Computed values

According to r²SCAN, Ti4RuAu (space group P4/mmm) has a cell volume per atom of 16.1 Å³ per atom.
According to PBEsol, Ag3CrH6 (space group C2/m) has a cell volume per atom of 9.2 Å³ per atom.
At the HSE06 level, ordered SnSe0.25S0.75 (space group Pm) (under biaxial strain of -1.2% in the (010) plane) shows a cell volume per atom of 25.1 Å³ per atom.
According to PBEsol, TaPt6Sb (space group P4/mmm) has a cell volume per atom of 16.0 Å³ per atom.
According to PBEsol, In2Al3AsP4 (space group R3m) has a cell volume per atom of 22.8 Å³ per atom.
At the HISS level, Ba3Ag2Sb4 (space group C2/m) shows a cell volume per atom of 33.4 Å³ per atom.
According to PBEsol, Sn2GePb (space group P-6m2) has a cell volume per atom of 33.1 Å³ per atom.
According to PBEsol, Ga7N3As3Sb (space group Imm2) (+2% uniaxial strain parallel to [100]) has a cell volume per atom of 18.0 Å³ per atom.
In the lab, BaTeF6 (Fdd2) shows a volume of 16.11 Å³/atom (diffraction). At the PBEsol level, BaTeF6 (space group C2) shows a cell volume per atom of 16.8 Å³ per atom.
According to SevenNet-0 (machine-learned potential), Ru7Al (space group Fm-3m) has a cell volume per atom of 13.8 Å³ per atom.
At the BEEF-vdW level, ordered In4.5Ga0.5Pb (space group P4/mmm) (under biaxial strain of +1.5% in the (010) plane) shows a cell volume per atom of 29.6 Å³ per atom.
According to r²SCAN, Au2Cu3 (space group R-3m) has a cell volume per atom of 14.3 Å³ per atom.
According to HSE06, TaNbMo2 (space group Pmmm) (-1% biaxial strain in the (010) plane) has a cell volume per atom of 16.4 Å³ per atom.
At the EAM (force field) level, Co4Cu (space group R-3m) shows a cell volume per atom of 11.3 Å³ per atom.
According to PET-OMat-S (machine-learned potential), B2Al4Sb3As3 (space group P3m1) has a cell volume per atom of 22.9 Å³ per atom.
In the lab, unstrained CuGeO3 (Pmma) shows a volume of 11.98 Å³/atom (diffraction). At the r²SCAN level, CuGeO3 (space group P2_1/c) (under biaxial strain of -1.5% in the (001) plane) shows a cell volume per atom of 10.1 Å³ per atom.
At the GAM level, antiperovskite Co4N (under biaxial strain of +0.75% in the (001) plane) shows a cell volume per atom of 10.7 Å³ per atom.
According to MEAM (force field), MnCoNi14 (space group Amm2) (-1.2% uniaxial strain along [010]) has a cell volume per atom of 11.0 Å³ per atom.
As measured, C30H36Br2N2O4 (P-1) has a volume of 9.52 Å³/atom (153 K, diffraction). At the PET-OMAD-S+D3(BJ) (machine-learned potential) level, C30H36Br2N2O4 (space group P-1) shows a cell volume per atom of 8.9 Å³ per atom.
At the PET-OMAD-S+D3(BJ) (machine-learned potential) level, YScAlN3 (space group Imm2) shows a cell volume per atom of 11.1 Å³ per atom.
At the r²SCAN level, PbCd2Te3 (space group C2/c) shows a cell volume per atom of 30.2 Å³ per atom.
At the rev-vdW-DF2 level, CdGeI4 (space group C2/m) (at 2 GPa) shows a cell volume per atom of 33.0 Å³ per atom.
At the PET-OMat-S (machine-learned potential) level, CuInF4 (space group P-43m) (under 4 GPa pressure) shows a cell volume per atom of 16.2 Å³ per atom.
According to PBEsol, CoPt5Si3 (space group I-4m2) has a cell volume per atom of 14.6 Å³ per atom.
According to PBEsol, Mo2WN (space group P6_3/mmc) has a cell volume per atom of 12.9 Å³ per atom.
According to PBEsol, La2CoAg (space group R3m) has a cell volume per atom of 25.6 Å³ per atom.
At the SevenNet-l3i5 (machine-learned potential) level, CoPtSi2 (space group Pmc2_1) shows a cell volume per atom of 13.5 Å³ per atom.
According to PBEsol, Ba2SrCu3As3 (space group R32) (-0.5% uniaxial strain parallel to [11-20]) has a cell volume per atom of 23.3 Å³ per atom.
At the r2SCAN+D3(BJ) level, Ta3MoSe8 (space group Imm2) shows a cell volume per atom of 21.8 Å³ per atom.
According to HSE06, Cu2Ga4S6IBr (space group P1) (under 3 GPa pressure) has a cell volume per atom of 21.2 Å³ per atom.
At the EAM (force field) level, Co2Pd2Fe (space group I4mm) shows a cell volume per atom of 12.8 Å³ per atom.
At the HISS level, PtSeO4 (space group Cmcm) shows a cell volume per atom of 11.6 Å³ per atom.